Simulation summary

LiLu4AlS8 (space group F-43m, no. 216) / MACE-MPA-0 (machine-learned potential) / lowest optical phonon at the zone centre (negative if imaginary): 43.67 cm⁻¹
AlGa5N6 (space group P3m1) / PBE / calculated band gap: 2.0 eV
TiS2, nanosheet, fixed SnS2 cell / HSE06 / electron affinity: 5.4 eV
InGa2Al2Sb5 (space group R3m, no. 160) / PET-MAD-S 1.6 (machine-learned potential) / bulk modulus: 48 GPa
SiGe (space group P2_1/m, no. 11), +2.4% (001) biaxial strain, out-of-plane dimension fixed / PBE (remark: without LO-TO splitting) / highest zone-center phonon: 454 cm-1 [measured: Si0.5Ge0.5 (diamond-type random alloy, Fd-3m): highest zone-centre phonon 490 cm⁻¹ (film, 300 K, Raman scattering)]
CoZnO2 (space group P3m1), P3m1 order with 50% unlike pairs / MACE-MPA-0 (machine-learned potential) / volume: 12 Å³/atom
Al4PAs2Sb (space group R3m), +0.5% uniaxial strain along [0001] / PBEsol / lattice constant a: 4.058 Å / lattice constant c: 40.12 Å / density: 3.575 g/cm³ / mean distance to the nearest neighbour: 2.457 Å / shortest distance from Sb to its first shell of neighbours: 2.579 Å / longest distance from Sb to its first shell of neighbours: 2.659 Å
Hf3RuN4 (space group R-3m, no. 166) / PET-OMat-S (machine-learned potential) / volume: 11 Å³/atom
Sr2HfSnO6 (space group P4/mmm) / PBEsol (remark: doubtful) / hole mass (harmonic mean over directions): 1.273 m_e
Mg6HgTe7 (space group R3m, no. 160), fixed Cd6HgTe7 cell / LDA / electron effective mass: 0.12 m_e
Al4P2AsSb (space group Pmm2, no. 25), -2% axial strain in the [010] direction / LDA / calculated smallest direct gap: 0.712 eV
LaI2 (space group I4/mmm, no. 139) / PBE+D3 / density of states within about 0.2 eV of the Fermi level: 0.394 states/eV per atom / mean Fermi velocity: 4.416 10⁵ m/s
ZrSc3N4 (space group Pm-3m, no. 221) / r²SCAN / formation energy: -2.2 eV/atom
Sn2Ge2SSe3, nanosheet, +0.5% equibiaxial in-plane strain / rev-vdW-DF2 / energy relative to the unstrained cell: 0.226 meV/atom / mean in-plane stress, positive in tension: 0.468 N/m
cubic perovskite SrTaO3 / PET-OMAD-S (machine-learned potential) / volume: 13 Å³/atom
PtCu3Al8 (space group C222, no. 21), -3% (100) biaxial strain, out-of-plane dimension fixed / PBEsol / mean distance to the nearest neighbour: 2.489 Å / shortest distance from Cu to its first shell of neighbours: 2.454 Å / longest distance from Cu to its first shell of neighbours: 2.555 Å
CSiO4 (space group P2_1, no. 4) / HSEsol / calculated band gap: 8.0 eV
Li2TiO3 (space group Immm, no. 71) / PBEsol / lowest optical phonon at the zone centre (negative if imaginary): -179.4 cm⁻¹ / mean electronic relative permittivity: 5.452 / long-wavelength refractive index (mean over directions): 2.335
tetragonal SiS2 (space group I-42d, no. 122) / LDA / calculated band gap: 2.6 eV
2H-GaP, under biaxial strain of +0.75% in the (0001) plane / PBE / lowest optical phonon at the zone centre (negative if imaginary): 77.32 cm⁻¹
Mg2CdZn5Te8 (space group R3m, no. 160) / PBE / volume: 32 Å³/atom
SnO2, nanosheet / PBEsol / ionization potential: 8.4 eV
ScLuO3 (space group P3m1, no. 156), under biaxial strain of +2.4% in the (0001) plane / PBE / calculated smallest direct gap: 4.014 eV
HfGeSi4N8 (space group I-4, no. 82), +1% axial strain in the [001] direction / HSE06@PBE / calculated smallest direct gap: 3.910 eV
GeSi3C4 (space group Cm, no. 8), under biaxial strain of -2% in the (001) plane / GFN1-xTB (tight binding) / volume: 11 Å³/atom
BaPTe3 (space group P2_1/c, no. 14) / MACE-MPA-0 (machine-learned potential) / shear modulus (Hill average): 7.32 GPa / Young's modulus (Hill average): 19.96 GPa / Poisson's ratio (Hill average): 0.363 / longitudinal speed of sound in a polycrystal: 2.595 km/s / transverse speed of sound in a polycrystal: 1.204 km/s / elastic Debye temperature: 122.0 K
NbO2, nanosheet / PBE (remark: doubtful: it includes the strain energy of another functional's geometry) / formation energy: -2.2 eV/atom
BaCaNb2O6 (space group Amm2, no. 38) / SevenNet-0 (machine-learned potential) / lowest optical phonon at the zone centre (negative if imaginary): -76.32 cm⁻¹
WMoSe4, nanosheet / PBEsol / mean distance to the nearest neighbour: 2.520 Å / height between the outermost atoms: 3.339 Å / lattice constant a: 3.272 Å / lattice constant b: 5.667 Å / mean distance from the Se site to its 3 nearest neighbours: 2.521 Å
AlB2-type MgB2, P = 6 GPa / PBE / change in volume: -3.783 %
Cd3ZnSe4 (space group Pm, no. 6) / Stillinger-Weber (force field) / shear modulus (Hill average): 31.33 GPa / Young's modulus (Hill average): 79.46 GPa / Poisson's ratio (Hill average): 0.268 / longitudinal speed of sound in a polycrystal: 4.182 km/s / transverse speed of sound in a polycrystal: 2.354 km/s / elastic Debye temperature: 261.9 K
PtTe2 (space group P-3m1, no. 164) / PBE+D3(BJ) (remark: doubtful) / mean Fermi velocity: 5.401 10⁵ m/s